## tetragonal CsAuCl₃ perovskite
optB88-vdW results
E_f: -1.3 eV per atom

## Ir₂S₃ (#60)
r²SCAN, corrected for spin-orbit coupling results
E_f: -0.5 eV per atom
lab value: formation enthalpy -234 kJ/mol

## fluorite-type TiH₂
rVV10 results
E_f: -0.5 eV per atom
lab value: formation enthalpy -144.4 kJ/mol (powder, experimental value quoted from a compilation)

## SrCd₂Sb₂ (#164)
r²SCAN, corrected for spin-orbit coupling results
E_f: -0.7 eV per atom

## Ti₂Ga (#194)
HSE06 hybrid DFT results
E_f: -0.5 eV per atom
lab value: formation enthalpy -117 kJ/mol (powder, 298 K, direct synthesis calorimetry)

## LaPt (#63)
LAK results
E_f: -1.3 eV per atom
lab value: formation enthalpy -199 kJ/mol (298 K, high temperature calorimetry)

## YCd₄O(BO₃)₃ (#8)
r2SCAN meta-GGA results
E_f: -2.2 eV per atom

## Pd₂ZrGa (#225)
PBE0 results
E_f: -0.9 eV per atom